Experiment gives Na2O (Fm-3m) a volume of 14.25 Å³/atom (diffraction). According to optB88-vdW, antifluorite sodium oxide has a volume of 14.1 Å³/atom.

Experiment gives ScAu (Pm-3m) a volume of 19.14 Å³/atom (diffraction). At the AM05 level, B2 ScAu shows a volume of 18.7 Å³/atom.

At the CHGNet 0.3.0 (machine-learned potential) level, NaReO4 (space group I41/a) shows a volume of 14.9 Å³/atom.

According to GGA-PBEsol, CSi₃ (space group P4̄m2, #115) has a volume of 14.5 Å³/atom.

When KMgF3 (Pm-3m) is measured, the volume is 12.70 Å³/atom (diffraction). According to r²SCAN, perovskite potassium magnesium fluoride (space group Pm3̄m, #221) has a volume of 12.5 Å³/atom.

According to GGA-PBEsol, RhNiTi2 (space group P4/mmm) has a volume of 13.7 Å³/atom.

According to GGA-PBEsol, RhPt₃ (space group Pm3̄m, #221) has a volume of 14.6 Å³/atom.

Experiment gives unstrained TiO2 (I41/amd) a volume of 11.37 Å³/atom (298 K, diffraction). At the PET-OMat-S (machine-learned potential) level, anatase titanium dioxide (-1% biaxial strain in the (001) plane) shows a volume of 11.7 Å³/atom.

At the PET-MAD-S 1.6+D3(BJ) (machine-learned potential) level, InAl₂P₃ (space group P3m1, #156) shows a volume of 21.9 Å³/atom.

Experiment gives Cd (P63/mmc) a volume of 21.59 Å³/atom (diffraction). At the MACE-MPA-0 (machine-learned potential) level, hcp cadmium shows a volume of 23.0 Å³/atom.

Experiment gives NbC (Fm-3m) a volume of 11.16 Å³/atom (diffraction). According to PBE+SOC, NbC (space group P-6m2) has a volume of 11.8 Å³/atom.

At the PET-OMAD-S (machine-learned potential) level, TiSi2C3 (space group I-4m2) (-1% biaxial strain in the (001) plane) shows a volume of 11.1 Å³/atom.

When NaCl (Fm-3m) is measured, the volume is 22.42 Å³/atom (295 K, diffraction). According to GGA-PBE, halite (sodium chloride) has a volume of 23.4 Å³/atom.

As measured, Ca2Bi (I4/mmm) has a volume of 30.71 Å³/atom (diffraction). According to GGA-PBEsol, Ca₂Bi (space group I4/mmm, #139) has a volume of 32.2 Å³/atom.

As measured, CaSi (Cmcm) has a volume of 24.22 Å³/atom (diffraction). According to SevenNet-0 (machine-learned potential), CrB-type calcium monosilicide has a volume of 23.7 Å³/atom.

When LiGaO2 (Pna21) is measured, the volume is 10.75 Å³/atom (diffraction). According to MACE-MPA-0 (machine-learned potential), lithium gallate (space group I4₁/amd, #141) has a volume of 9.0 Å³/atom.

In experiments on Rb2SnCl6 (Fm-3m), the volume is 28.94 Å³/atom (diffraction). At the GGA-PBEsol level, vacancy-ordered double perovskite rubidium hexachlorostannate shows a volume of 28.3 Å³/atom.

According to PET-OMat-S (machine-learned potential), SnSiO₄ (space group I4̄, #82) (-3.6% uniaxial strain along [001]) has a volume of 18.3 Å³/atom.

According to PET-OMAD-S (machine-learned potential), Hf₃TaC₄ (space group Pm3̄m, #221) has a volume of 11.8 Å³/atom.

Experimentally, ZnS (P63mc) has a volume of 19.81 Å³/atom (diffraction). According to SCAN, wurtzite zinc sulfide (space group P6₃mc, #186) has a volume of 19.4 Å³/atom.

At the GGA-PBEsol level, La₃Zn₂Ag (space group P3̄m1, #164) shows a volume of 25.7 Å³/atom.

As measured, CaAl2 (Fd-3m) has a volume of 21.49 Å³/atom (diffraction). At the PET-OMAD-S (machine-learned potential) level, C15 CaAl₂ shows a volume of 20.9 Å³/atom.

Experiment gives BaAlGeH (P3m1) a volume of 21.32 Å³/atom (300 K, diffraction). At the GGA-PBE level, BaAlGeH (space group P3m1, #156) shows a volume of 21.7 Å³/atom.

As measured, unstrained SiC (F-43m) has a volume of 10.35 Å³/atom (diffraction). According to GGA-PBEsol, 3C-silicon carbide (space group F4̄3m, #216) (-1.6% uniaxial strain along [110]) has a volume of 10.2 Å³/atom.